Simulation summary

Q: What does HSEsol give for AgFeSnSe₄ (Imma, #74) (biaxial ε∥ = +2%, (001) plane)?
A: The net spin moment is 0.14 μ_B/atom.

Q: What does DFT (PBE) give for CsRbCoAs₂ (Cmcm, #63)?
A: The net spin moment is 0.21 μ_B/atom.

Q: What does r2SCAN meta-GGA give for Nb₂WVS₈ (Cmmm, #65)?
A: The net spin moment is 0.15 μ_B/atom.

Experimentally, unstrained CuCr2Se4 (Fd-3m) has a saturation moment per atom of 0.7243 μB (single crystal, saturation magnetization).
Q: What does DFT (PBEsol) give for spinel CuCr₂Se₄ (uniaxial strain ε = -0.75% along [111])?
A: The net spin moment is 0.74 μ_B/atom.